| formula | symmetry | case | measured | theory | result |
|---|---|---|---|---|---|
| CeAlGe | I41md | -3% uniaxial strain along [100] | unstrained CeAlGe (I41md): a = 4.285, c = 14.702 Å (powder X-ray diffraction) | DFT-PBEsol | cell parameter along the c axis 14.84 angstrom; mass density 6.218 g/cc; average nearest-neighbor distance ⟨dNN⟩ 2.677 angstrom; minimum first-shell distance around Al 2.420 angstrom; maximum first-shell bond length around aluminum 2.446 angstrom; ⟨ε⊥⟩ 0.960 % |
| KTiS2 | R-3m | -3% biaxial strain in the (11-20) plane | - | DFT-PBE | cell parameter along the c axis 21.23 angstrom; mass density 3.098 g/cc; average nearest-neighbor distance ⟨dNN⟩ 2.594 angstrom; minimum first-shell distance around S 2.463 angstrom; maximum first-shell bond length around sulfur 2.518 angstrom; lattice strain Δd/d0 of the (11-20) planes 1.767 % |
| Sr3HfTiO7 | I4mm | -2.4% uniaxial strain along [100] | - | DFT-PBEsol | cell parameter along the c axis 20.58 angstrom; mass density 6.172 g/cc; average nearest-neighbor distance ⟨dNN⟩ 2.116 angstrom; minimum first-shell distance around Ti 1.940 angstrom; maximum first-shell bond length around titanium 2.010 angstrom; ⟨ε⊥⟩ 0.507 % |
| WMoAl10 | P312 | +2% biaxial strain in the (10-10) plane | - | DFT-PBE | cell parameter along the c axis 9.063 angstrom; mass density 4.771 g/cc; average nearest-neighbor distance ⟨dNN⟩ 2.790 angstrom; minimum first-shell distance around Mo 2.787 angstrom; maximum first-shell bond length around molybdenum 2.876 angstrom; lattice strain Δd/d0 of the (10-10) planes -0.955 % |